{"compound": "Cs2Pb2Cl5Br", "space_group": "Amm2", "method": "AM05", "hole mass (harmonic mean over directions) [m_e]": 0.251}
{"compound": "In₆BiSb₂Te₂Se", "space_group": "C2/m", "method": "PET-MAD-S 1.6 (machine-learned potential)", "elastic Debye temperature [K]": 208.4}
{"compound": "Ra₂CdSeO₆", "space_group": "Fm-3m", "system": "lattice parameters set to Ra₂ZnSeO₆ values", "method": "LAK", "calculated smallest direct gap [eV]": 0.995}
{"compound": "TiS₃", "space_group": "Cmcm", "lab value": "TiS3 (P21/m): optical gap = 1.0 eV (rounded literature value)", "method": "HSEsol+SOC", "calculated band gap [eV]": 0.99}
{"compound": "cubic Sr₂Si", "space_group": "Fm-3m", "system": "+1.6% biaxial strain in (001), no Poisson relaxation", "method": "HSEsol", "calculated band gap [eV]": 0.73}
{"compound": "Zr₆ZnP₂", "space_group": "P-62m", "method": "HSE06", "calculated band gap [eV]": 0.00}
{"compound": "RbAuH₂I₄", "space_group": "I222", "method": "HSE06", "formation energy [eV/atom]": -0.47}
{"compound": "Ag₃NbS₂Te₂", "space_group": "Cmm2", "method": "r²SCAN", "static dielectric constant": 6.3}
{"compound": "Lu₂Mg", "space_group": "P6₃/mmc", "system": "lattice parameters set to Lu₂In values", "method": "HSE06", "density of states within about 0.2 eV of the Fermi level [states/eV per atom]": 0.776}
{"compound": "beta-BaZrP₂O₈", "method": "SevenNet-0+D3(BJ) (machine-learned potential)", "volume [Å³/atom]": 15.3}
{"compound": "FeIr₃", "space_group": "P4/mmm", "system": "+2.4% equibiaxial strain in (110)", "method": "LDA", "net magnetic moment [μB/atom]": 0.00}
{"compound": "Ga₅As₄Sb", "space_group": "Imm2", "method": "MS-B86bl", "volume [Å³/atom]": 24.4}
{"compound": "InAlBi₂", "space_group": "I-42d", "system": "lattice parameters set to InGaBi₂ values", "method": "PBEsol", "lowest optical phonon at the zone centre (negative if imaginary) [cm⁻¹]": 25.67}
{"compound": "SrMnCoP₂", "space_group": "I-4m2", "method": "r²SCAN", "formation energy [eV/atom]": -0.82}
{"compound": "YTi₂N₃", "space_group": "I4/mmm", "system": "under 1.5 GPa pressure", "method": "revTPSS", "density of states within about 0.2 eV of the Fermi level [states/eV per atom]": 0.400}
{"compound": "Mg₃PtAl₃Si₂", "space_group": "P-62m", "method": "LDA", "formation energy [eV/atom]": -0.43}
{"compound": "InAlPAs", "space_group": "Pmm2", "system": "+3% biaxial strain in the (001) plane", "method": "HSE06", "calculated band gap [eV]": 1.78}
{"compound": "ReRh₂", "space_group": "Cmcm", "system": "under 7.5 GPa pressure", "method": "HSE06", "density of states within about 0.2 eV of the Fermi level [states/eV per atom]": 0.439}
{"compound": "TiRuAl6", "space_group": "P4/mmm", "method": "HSE06", "remark": "without LO-TO splitting", "highest zone-center phonon frequency [cm-1]": 387}
{"compound": "KLiTlSb", "space_group": "R3m", "method": "PBEsol", "remark": "doubtful: the gap is so narrow that the bands may be inverted", "mean electron effective mass [m_e]": 0.27}
{"compound": "CuAu-ordered AgInS₂", "method": "MACE-MPA-0+D3(BJ) (machine-learned potential)", "formation energy [eV/atom]": -0.47}
{"compound": "SrZn₂SnGe", "space_group": "I4mm", "method": "HSE06", "lowest optical phonon at the zone centre (negative if imaginary) [cm⁻¹]": -57.62}
{"compound": "SrAu2Al", "space_group": "R-3m", "system": "on the lattice of SrPt2Al", "method": "r²SCAN", "resistivity from phonons at 300 K (in the basal plane) [μΩ cm]": 7.992, "resistivity from phonons at 300 K (along c) [μΩ cm]": 73.18, "electron-phonon coupling constant λ": 0.423, "electrons' mean free path at 300 K [nm]": 10.02}
{"compound": "MgMoTeO₆", "space_group": "P312", "method": "HSE06", "calculated band gap [eV]": 1.97}